At the DFT (PBEsol) level, α-Mg$_3$Bi$_2$ (space group P-3m1) shows a formation enthalpy of -0.24 eV per atom. As measured, it has a formation enthalpy of -150 kJ/mol (298 K, thermochemical tables).
According to DFT (PBE), GeBi$_2$S$_2$Te$_2$ (space group Imm2) has a formation enthalpy of -0.14 eV per atom.
At the SevenNet-0 (machine-learned potential) level, Pb3ZrRu2O9 (space group Cmmm) shows a formation enthalpy of -1.44 eV per atom.
According to LAK, CdHgBe2Te4 (space group P3m1) (remark: doubtful: it includes the strain energy of another functional's geometry) has a formation enthalpy of -0.23 eV per atom.
According to DFT (PBE), the cadmium chromium oxide Cd$_2$CrO$_4$ (space group I4/mmm) has a formation enthalpy of -1.24 eV per atom.
At the LAK level, zinc-blende GaAs shows a formation enthalpy of -0.49 eV per atom. Experimentally, it has a formation enthalpy of -72 kJ/mol (cubic).
At the PET-OMAD-S (machine-learned potential) level, the hafnium titanium niobium nitride Hf$_2$TiNb$_3$N$_6$ (space group P3m1) shows a formation enthalpy of -1.56 eV per atom.
At the DFT (PBEsol) level, Cs$_2$SnGeCl$_6$ (space group P4/mmm) shows a formation enthalpy of -1.43 eV per atom.
According to DFT-LDA, SnGeSi6 (space group P-42m) has a formation enthalpy of 0.07 eV per atom.
At the DFT (PBE) level, the potassium molybdenum silver carbide KMo$_2$AgC$_2$ (space group P-6m2) shows a formation enthalpy of 0.49 eV per atom.
According to vdW-DF, Nb5Se4 (space group I4/m) (remark: doubtful: it includes the strain energy of another functional's geometry) has a formation enthalpy of -0.57 eV per atom.
According to PET-OMAD-S (machine-learned potential), cubic Na$_3$SbSe$_4$ (space group I-43m) has a formation enthalpy of -0.70 eV per atom.